N₂SiZn in P6̄m2, at a pressure of 3 GPa by PBE+D3(BJ) -> atomic volume 11.2 Å3/atom
Mn2B2C in Cmcm by PBE -> atomic volume 8.0 Å3/atom
AsInO₄ in Cmcm by PBE -> atomic volume 13.8 Å3/atom
MgSe₂Zn in R3̄m, at a pressure of 1.5 GPa by PET-MAD-S 1.6 (machine-learned potential) -> atomic volume 19.3 Å3/atom
Sn3Ge3N8 in Pm by SevenNet-l3i5+D3(BJ) (machine-learned potential) -> atomic volume 14.6 Å3/atom
GaInO₄Zn in R3m by r2SCAN -> atomic volume 11.6 Å3/atom
C₃HfMo₂Nb₃ in P3m1 by r2SCAN -> atomic volume 13.8 Å3/atom
Bi₄Sb₂Te₉ in C2/m, (001)-plane biaxial strain: +4.5% by PBE+D3(BJ) -> atomic volume 34.2 Å3/atom
Bi₃Tl₅ in I4/mcm, uniaxial strain ε = -0.75% along [100] by CHGNet 0.3.0 (machine-learned potential) -> atomic volume 33.8 Å3/atom
Cd₂HgTe₃ in I4̄m2, (001)-plane biaxial strain: -1.6% by PBEsol -> atomic volume 34.0 Å3/atom
BC8 Si by PBEsol -> atomic volume 18.0 Å3/atom; vs observed: volume 18.26 Å³/atom (diffraction)
CoNi2Si6 in P-3m1 by PBE -> atomic volume 13.1 Å3/atom
AgInSe₂ in P4/nmm by PET-OMAD-S (machine-learned potential) -> atomic volume 21.9 Å3/atom; vs observed: AgInSe2 (I-42d): volume 27.00 Å³/atom (diffraction)
N₂NbRu in P6̄, at a pressure of 6 GPa by PBEsol -> atomic volume 10.6 Å3/atom
B₂GaN₂Sb in P3m1 by PET-OMAD-S (machine-learned potential) -> atomic volume 11.7 Å3/atom
wurtzite SZn in P6₃mc by revPBE+D3(BJ) -> atomic volume 19.2 Å3/atom; vs observed: volume 19.81 Å³/atom (diffraction)
CdO₂SeTi in P4/mmm by PBEsol -> atomic volume 15.5 Å3/atom
ErGa2 in P6/mmm, +1% biaxial strain in the (10-10) plane by PBEsol -> atomic volume 19.7 Å3/atom; vs observed: unstrained ErGa2 (P6/mmm): volume 20.26 Å³/atom (diffraction)
CN₂VW₂ in P3m1 by PBEsol -> atomic volume 9.7 Å3/atom
MoReSe₄ in P6̄m2 by rev-vdW-DF2 -> atomic volume 20.3 Å3/atom
Ni₂OS in P4/mmm by PET-MAD-S 1.6 (machine-learned potential) -> atomic volume 10.8 Å3/atom
SiGe in Cm by MACE-MPA-0 (machine-learned potential) -> atomic volume 21.7 Å3/atom
SnPbSi4Ge6 in Pm, -4.5% biaxial strain in the (010) plane by r2SCAN -> atomic volume 22.4 Å3/atom
GaInN₂ in R3̄m by LAK -> atomic volume 11.3 Å3/atom